Computed values

At the BEEF-vdW level, Sr2Bi2O7 (Fd-3m) shows a cell volume per atom of 16.1 Å^3/atom.
According to DFT-r2SCAN, NbRh (P4/mmm) has a cell volume per atom of 15.6 Å^3/atom. When NbRh (P4/mmm) is measured, the volume is 15.38 Å³/atom (diffraction).
According to HSEsol, Al31BiSb16As16 (P2) (spin-restricted) has a cell volume per atom of 25.8 Å^3/atom.
At the r2SCAN+U+rVV10 level, Ni(NO3)2 (P-3) shows a cell volume per atom of 10.1 Å^3/atom. Measurements on Ni(NO3)2 (Pa-3) find a volume of 10.85 Å³/atom (diffraction).